Simulation summary

1. Hf2NiSi3 in Fmmm, neutral Si-on-Ni antisite, 36-atom cell, from the pure elements: r²SCAN-L (remark: doubtful: it includes the strain energy of another functional's geometry) E_form 3.4 eV
2. TaWN2 in P3m1, no. 156, (11-20) slab, slab thickness = 4.5 Å: HSE03 (remark: doubtful: the cells may differ in a second way, such as a distortion that only some of them made, so their differences needn't come from the stated change) density of electronic states g(E) within roughly 0.2 eV on either side of the Fermi level 0.212 states/eV per atom
3. Zr2Ta2NbFe in C2/m, no. 12: DFT-PBEsol formation energy -0.1 eV/atom
4. KNaCd2Sb2 in P-3m1, no. 164: DFT-PBEsol density of electronic states g(E) within roughly 0.2 eV on either side of the Fermi level 0.062 states/eV per atom, GH 15.65 GPa, aggregate Young's modulus Y (VRH) 38.89 GPa, elastic modulus C11 75.21 GPa, elastic modulus C12 25.25 GPa, elastic modulus C13 12.64 GPa
5. B2 TiRu in Pm-3m, no. 221, Cu_Ti, 12.5% Cu-doped: DFT-PBEsol density of electronic states g(E) within roughly 0.4 eV on either side of the Fermi level 0.599 states/eV per atom
6. Ru2CoNi2Al3 in R3m, no. 160: DFT (r2SCAN) volume per atom 12 Å³/atom
7. TiRh5 in Cmmm, no. 65: DFT (LDA) density of electronic states g(E) within roughly 0.2 eV on either side of the Fermi level 1.104 states/eV per atom
8. MoRuCoSi3 in R3m, V substituting for Mo (4-fold site), 1 in 6: DFT-PBEsol density of electronic states g(E) within roughly 0.4 eV on either side of the Fermi level 0.387 states/eV per atom
9. Mo4ReS5Se5 in P1, no. 1: DFT (LDA) density of electronic states g(E) within roughly 0.4 eV on either side of the Fermi level 0.435 states/eV per atom, max. atomic spin moment ms 0.001 Bohr magnetons
10. SrAl2H2, film, in (11-20) orientation,, approximately 14 Å thick, with Cl on the outermost H sites: v2-sregTM WF 4.4 eV
11. Ti2N2O in Cmc2_1, no. 36: DFT (LDA) bulk modulus 92 GPa
12. hexagonal ZrO in P-62m: hybrid DFT (HSE06) density of electronic states g(E) within roughly 0.4 eV on either side of the Fermi level 0.023 states/eV per atom
13. Pd6NiAl2, film, in (001) orientation,, approximately 12 Å in thickness, {110}-oriented in the parent tetragonal frame, indium in place of the outermost aluminum: vdW-DF-cx density of electronic states g(E) within roughly 0.2 eV on either side of the Fermi level 0.628 states/eV per atom
14. AuInSn in F-43m, no. 216: DFT-PBEsol (remark: doubtful) density of electronic states g(E) within roughly 0.4 eV on either side of the Fermi level 0.381 states/eV per atom
15. Ti2MnTe6, neutral Te vacancy (next to 1 Mn and 2 Ti) in a sheet, 27-atom cell, from the pure elements: DFT (r2SCAN) (remark: doubtful: it includes the strain energy of another functional's geometry) E_form 1.5 eV
16. PtCu4 in I4/mmm, no. 139: DFT-PBEsol lowest optical-branch frequency at the BZ center (negative for an imaginary mode) 102.7 1/cm
17. Ti4W in P2_1/m, no. 11, (001) slab, slab thickness = 13.8 Å: SevenNet-0 (machine-learned potential) specific surface energy 2.2 J/m2
18. Na4TlI5 in Immm, (001) surface, 11.5 Å film: hybrid DFT (HSE06) calculated electronic band gap 3.7 eV
19. La4Pd3Ag in Pmm2, no. 25, Li_Pd (site 1 of 3), on 1 of 12 sublattice sites: DFT (r2SCAN) lattice parameter along the a axis 4.022 Å, unit-cell parameter b 4.831 Å, c-axis lattice parameter 10.99 Å, mean dopant–neighbour distance over the 9 closest atoms 3.203 Å, relative change in volume per atom 1.054 %
20. CrTiZrN3 in I4mm: DFT-PBEsol density of electronic states g(E) within roughly 0.4 eV on either side of the Fermi level 0.383 states/eV per atom, spin polarization near the Fermi level -6.47 %, max. atomic spin moment ms 2.058 Bohr magnetons
21. Pd2AgS3 in P-3m1, no. 164, Cl_S, on 1 of 18 sublattice sites: PET-MAD-S 1.6 (machine-learned potential) substitutional energy -0.5 eV
22. Ir3PtGa4 in P4/mmm, no. 123: r²SCAN+SOC density of electronic states g(E) within roughly 0.4 eV on either side of the Fermi level 0.242 states/eV per atom
23. Cu2O3 in Fdd2, no. 43, (110) slab, slab thickness = 7.5 Å: r²SCAN+rVV10 specific surface energy 1.5 J/m2
24. C40 TiSi2 in P6_222, no. 180, (11-20) slab, slab thickness = 3.9 Å: DFT-PBEsol calculated electronic band gap 0.0 eV; vs expt.: bulk TiSi2 (Fddd): band gap 0 eV (a metal, no gap)
25. CdAs4 in P2_1/c, no. 14, Ge_As (4-fold site), on 1 of 24 sublattice sites: hybrid DFT (HSE06) density of electronic states g(E) within roughly 0.4 eV on either side of the Fermi level 0.119 states/eV per atom
26. CsRb3Se12 in P1: MS-B86bl calculated electronic band gap 1.4 eV
27. wurtzite SiC, Au_Si, 4.17% Au-doped: hybrid DFT (HSE06) calculated largest energy gap near the Fermi level 1.470 eV, calculated HOMO-LUMO gap 1.128 eV, M_tot per cell 3 Bohr magnetons, max. atomic spin moment ms 0.590 Bohr magnetons; vs expt.: undoped SiC (2H, P63mc): band gap 3.2 eV
28. Fe6Co in R-3m, no. 166, (0001) slab, slab thickness = 17.0 Å: PBEsol+DMFT maximum dynamically screened moment of a d shell in the paramagnetic state 2.614 Bohr magnetons, largest equal-time local magnetic moment of any d shell 2.805 Bohr magnetons
29. MnGaSi in I4/mmm, no. 139: hybrid DFT (HSE06) density of electronic states g(E) within roughly 0.4 eV on either side of the Fermi level 0.225 states/eV per atom
30. ZrSn2S4Se2 in C2/m: HISS calculated electronic band gap 1.6 eV
31. W2CoPt in I4/mmm, (100) surface, 9.4 Å film: DFT-PBEsol specific surface energy 3.4 J/m2
32. CrCo5, (100) film, about 7 Å thick ({110} on the underlying cubic axes): DFT (LDA) (remark: doubtful) density of electronic states g(E) within roughly 0.2 eV on either side of the Fermi level 1.462 states/eV per atom, spin polarization near the Fermi level -39.91 %, max. atomic spin moment ms 1.300 Bohr magnetons